First-principles data

Ta2Ge [I4/mmm]
functional: DFT (PBEsol)
cell volume per atom: 16.7 Å3/atom

Ti4Ni4In2SbP [#82]
functional: DFT (r2SCAN)
cell volume per atom: 16.2 Å3/atom

Sr2AuAs [R3m]
functional: DFT (PBEsol)
cell volume per atom: 31.8 Å3/atom

ordered Mg0.75Hg0.25S [#65]
functional: DFT (r2SCAN)
cell volume per atom: 18.6 Å3/atom

ε-indium monoselenide
functional: rVV10
cell volume per atom: 30.8 Å3/atom

ordered Mg0.5Hg0.5S [#166], +0.5% biaxial strain in the (0001) plane
functional: WC
cell volume per atom: 24.0 Å3/atom

AlN (aluminum nitride), +1% uniaxial strain along [0001]
functional: PBEsol+D3(BJ)
cell volume per atom: 10.4 Å3/atom
observed: unstrained AlN (P63mc): volume = 10.43 Å³/atom (diffraction)

ZrSi2C3 [#44], -1.5% uniaxial strain along [010]
functional: PET-OMAD-S (machine-learned potential)
cell volume per atom: 12.0 Å3/atom

ordered Rb0.5Li0.5Br [#71], at 4.5 GPa
functional: MACE-MPA-0 (machine-learned potential)
cell volume per atom: 27.1 Å3/atom
observed: Rb0.5Li0.5Br (Cmcm) at ambient pressure: volume = 31.56 Å³/atom (diffraction)

In3SbS3 [#8]
functional: AM05
cell volume per atom: 31.5 Å3/atom

B2NSb [#160]
functional: PET-OMat-S (machine-learned potential)
cell volume per atom: 12.1 Å3/atom

Hf2PdAl3 [#166]
functional: HSE12s
cell volume per atom: 17.0 Å3/atom

Na4GaI3Cl2 [#8]
functional: DFT (r2SCAN)
cell volume per atom: 29.8 Å3/atom

Y2PdZnO6 [#148]
functional: DFT (PBEsol)
cell volume per atom: 11.5 Å3/atom

W2P3 [#194]
functional: r²SCAN+D3(BJ)
cell volume per atom: 15.9 Å3/atom

MgTi2Rh3 [P4/mmm]
functional: r²SCAN+rVV10
cell volume per atom: 14.7 Å3/atom

B1 titanium carbide
functional: MS-B86bl
cell volume per atom: 10.2 Å3/atom
observed: volume = 10.13 Å³/atom (diffraction)

Mg2HfZr3In6 [#107], at 3 GPa
functional: DFT (r2SCAN)
cell volume per atom: 21.2 Å3/atom

MnFe2Al3 [P4/mmm]
functional: hybrid DFT (HSE06)
remark: doubtful
cell volume per atom: 12.8 Å3/atom

Ba4Co2Ag2CN [#139]
functional: hybrid DFT (HSE06)
cell volume per atom: 24.2 Å3/atom

Ni2Zn2Ge [#164]
functional: PET-OMat-S (machine-learned potential)
cell volume per atom: 13.9 Å3/atom

ZrTa2Nb2 [#12]
functional: hybrid DFT (HSE06)
cell volume per atom: 18.9 Å3/atom

AlPS4 (aluminum thiophosphate) [#82], +1% biaxial strain in the (001) plane
functional: DFT (r2SCAN)
cell volume per atom: 22.9 Å3/atom
observed: unstrained AlPS4 (P222): volume = 23.99 Å³/atom (diffraction)

AgSbSn [#38]
functional: PET-OMat-S (machine-learned potential)
remark: doubtful: it relaxed to a cell whose proportions differ from the given one's by over 8%
cell volume per atom: 24.9 Å3/atom

InGaNBi [#6]
functional: DFT (PBEsol)
cell volume per atom: 21.2 Å3/atom

B3PSb2 [#156]
functional: DFT (LDA)
cell volume per atom: 15.5 Å3/atom

Ba2Al3NiGe4 [#21]
functional: PET-OMat-S (machine-learned potential)
cell volume per atom: 22.7 Å3/atom

ZnAlAsS [#160]
functional: DFT (r2SCAN)
cell volume per atom: 21.3 Å3/atom

SrZn2Ga3 [#191]
functional: vdW-DF3-opt1
cell volume per atom: 19.3 Å3/atom

Ni3Sn-type MoRh3
functional: hybrid DFT (HSE06)
cell volume per atom: 13.7 Å3/atom
observed: volume = 14.02 Å³/atom (diffraction)

Zr2PdSi2 [#12]
functional: DFT (r2SCAN)
cell volume per atom: 17.0 Å3/atom

Mg6Pd2Ga [#164]
functional: HISS
cell volume per atom: 18.3 Å3/atom